First-principles data

cubic BaIrO3 (space group Pm-3m)
functional: r²SCAN
spin moment at the Ir site: 0.27 Bohr magnetons

orthorhombic CeRhAs (space group Pnma)
functional: SCAN
bulk modulus: 117 GPa
experiment: bulk modulus 70 GPa (250 K, synchrotron powder XRD in a diamond anvil cell to 2.5 GPa)

orthorhombic Ta3N5
functional: PBE
formation energy from the elements: -1.04 eV atom⁻¹
experiment: formation enthalpy -849.8 kJ/mol, or -1.101 eV/atom (powder, high-temperature oxide melt drop solution calorimetry)

orthorhombic CuGeO3
functional: RPBE
remark: it relaxed far from the starting structure
calculated minimum direct band gap: 1.09 eV
experiment: CuGeO3 (dehydrated dioptase type, R-3): band gap 3.47 eV (powder, 300 K, UV-VIS reflectance)

NaCl-type AgF
functional: LAK
TO phonon frequency at Γ: 184 cm-1
experiment: zone-centre TO phonon 5.1 THz (NaCl structure)

monoclinic HfO2
functional: RPBE
formation energy from the elements: -3.27 eV atom⁻¹
experiment: formation enthalpy -1144.7 kJ/mol (monoclinic, 298 K)

hexagonal Sc5Ge3 (space group P6_3/mcm)
functional: r2SCAN0
formation energy from the elements: -0.94 eV atom⁻¹

monoclinic Na2Ti6O13 (space group C2/m)
functional: r2SCANh
calculated energy gap: 4.38 eV
experiment: band gap 3.5 eV (powder)

delafossite CuGaO2 (space group R-3m)
functional: LDA
remark: the highest polar mode's
TO phonon frequency at Γ: 648 cm-1

Ba2ZrS4 (space group I4/mmm), on the r2SCAN+rVV10 structure
functional: G₀W₀@r2SCAN
calculated energy gap: 1.77 eV

rhombohedral PtTe (space group R-3m)
functional: SCAN
longitudinal wave velocity vl: 2.85 km s⁻¹
transverse sound velocity: 1.54 km s⁻¹
θ_Debye: 173 K

NaAsS2 (space group P21/c), on the r2SCAN structure
functional: evGW0
calculated minimum direct band gap: 2.68 eV
experiment: band gap 2.23 eV

Cs2AgInCl6 double perovskite (space group Fm-3m), on the r2SCAN+rVV10 structure
functional: DD-RSH-CAM with spin-orbit coupling
calculated minimum direct band gap: 4.20 eV

CoTiO3 (space group R-3)
functional: revPBE+D3
remark: D3 may have made this false; without LO-TO splitting
highest Γ-point phonon frequency: 648 cm-1
experiment: highest zone-centre phonon 693 cm⁻¹ (ilmenite, single crystal, 300 K, polarized Raman scattering)

orthorhombic CaBi2 (space group Cmcm)
functional: r²SCAN
longitudinal wave velocity vl: 2.76 km s⁻¹
θ_Debye: 151 K
experiment: Debye temperature 157 K (orthorhombic ZrSi2 type, single crystal, calorimetric, low-temperature specific heat in 500 Oe)

cubic Laves phase ZrCo2
functional: r2SCANh
volume: 14.2 Å3/atom
experiment: volume 13.89 Å³/atom (diffraction)

BGO (Bi4Ge3O12)
functional: PBE
bulk modulus: 46 GPa

rock-salt BaSe (space group Fm-3m)
functional: HSE06+D3
formation energy from the elements: -2.39 eV atom⁻¹
experiment: formation enthalpy -1.93 eV/atom (298.15 K)

rhombohedral LaIr3 (space group R-3m)
functional: rev-vdW-DF2
formation energy from the elements: -0.53 eV atom⁻¹

langasite-type Ca3Ga3TaSi2O14
functional: BLYP
volume: 13.1 Å3/atom
experiment: volume 12.35 Å³/atom (diffraction)

A15 Cr3Ga
functional: r2SCAN+D3
remark: in its own antiferromagnetic order
net magnetization: 0.00 Bohr magnetons per atom

cubic NaClO3
functional: B3LYP
bulk modulus: 25 GPa
experiment: bulk modulus 25.58 GPa (cubic, 298 K, adiabatic, from single-crystal constants, ultrasonic pulse)

Ta4AlC3 MAX phase
functional: PBE
remark: without LO-TO splitting
highest Γ-point phonon frequency: 671 cm-1
experiment: highest zone-centre phonon 685 cm⁻¹ (α, highest Raman-active mode, E1g, Raman spectroscopy)

zinc-blende CdSe
functional: vdW-DF-cx
lattice parameter along the a axis: 6.105 Å
experiment: a = 6.05 Å (β (cubic))